Simulation summary

Task: estimate the HSE12s result for Mg6Ni2Ag (space group No. 164).
Answer: volume 17.4 Å³ per atom

Q: What does HSE06 give for MgHg2Zn3Se6 (space group No. 25) (2 GPa)?
A: The volume is 24.8 Å³ per atom.

Q: What does PBEsol give for Hf5RhRu4 (space group No. 123) (+1% equibiaxial strain in (001))?
A: The volume is 16.7 Å³ per atom.

Task: estimate the r²SCAN result for Nb4Ta3Mo2 (space group No. 164).
Answer: volume 17.4 Å³ per atom

Q: What does PBEsol give for Pd3Al (space group Pm-3m)?
A: The volume is 14.3 Å³ per atom.

Task: estimate the r²SCAN result for LaRuSi2 (space group No. 63).
Answer: volume 19.2 Å³ per atom

Task: estimate the EAM (force field) result for ZrCo5 (space group No. 216) (under uniaxial strain of -1.2% in the [111] direction).
Answer: volume 12.5 Å³ per atom

Task: estimate the HSE06 result for Hg3ZnSTe3 (space group R3m).
Answer: volume 31.2 Å³ per atom

Q: What does PBEsol give for HgSiCl6 (space group No. 148)?
A: The volume is 22.2 Å³ per atom.

Q: What does PET-OMAD-S (machine-learned potential) give for La2Cu2PbSn (space group No. 187) (+1.6% equibiaxial strain in (0001)) (remark: doubtful: it relaxed to a cell whose proportions differ from the given one's by over 8%)?
A: The volume is 24.4 Å³ per atom.

Task: estimate the r²SCAN result for Sc4PtInAlGa (space group R3m).
Answer: volume 19.7 Å³ per atom

Task: estimate the HSE06 result for Fe5CoRh2 (space group No. 139) (-1.5% equibiaxial strain in (001)).
Answer: volume 12.6 Å³ per atom

Q: What does PBEsol give for CrPtF6 (space group P-1)?
A: The volume is 12.3 Å³ per atom.

Task: estimate the MACE-MPA-0 (machine-learned potential) result for KIrSe2 (space group No. 166).
Answer: volume 23.4 Å³ per atom

Task: estimate the PET-OMat-S (machine-learned potential) result for TaPt7 (space group No. 139).
Answer: volume 15.8 Å³ per atom

Q: What does PET-OMat-S (machine-learned potential) give for Au6In (space group No. 148)?
A: The volume is 18.7 Å³ per atom.

Q: What does MACE-MPA-0 (machine-learned potential) give for Pb3Cd2Se5 (space group No. 166)?
A: The volume is 27.3 Å³ per atom.

Q: What does PBEsol give for HgTe (space group No. 194)?
A: The volume is 33.8 Å³ per atom.
Measurements on HgTe (F-43m) find a volume of 33.50 Å³/atom (diffraction).

Task: estimate the r²SCAN result for CrPd2Ag (space group No. 123).
Answer: volume 15.4 Å³ per atom

Task: estimate the HSEsol result for tetragonal MoB (under uniaxial strain of +3% in the [001] direction).
Answer: volume 10.2 Å³ per atom
Experimentally, unstrained MoB (I41/amd) has a volume of 10.23 Å³/atom (diffraction).

Q: What does r²SCAN give for NbPtGa (space group No. 189)?
A: The volume is 16.0 Å³ per atom.

Q: What does PBEsol give for MgCuSe2 (space group No. 187)?
A: The volume is 21.7 Å³ per atom.

Q: What does SevenNet-l3i5 (machine-learned potential) give for Ta3O8 (space group No. 51) (under uniaxial strain of +1.5% in the [010] direction)?
A: The volume is 14.0 Å³ per atom.
As measured, unstrained Ta3O8 (Pmma) has a volume of 13.02 Å³/atom (diffraction).

Q: What does r²SCAN give for MgGa2Se3Te (space group No. 1) (42% unlike-species pairs, P1 ordering)?
A: The volume is 27.3 Å³ per atom.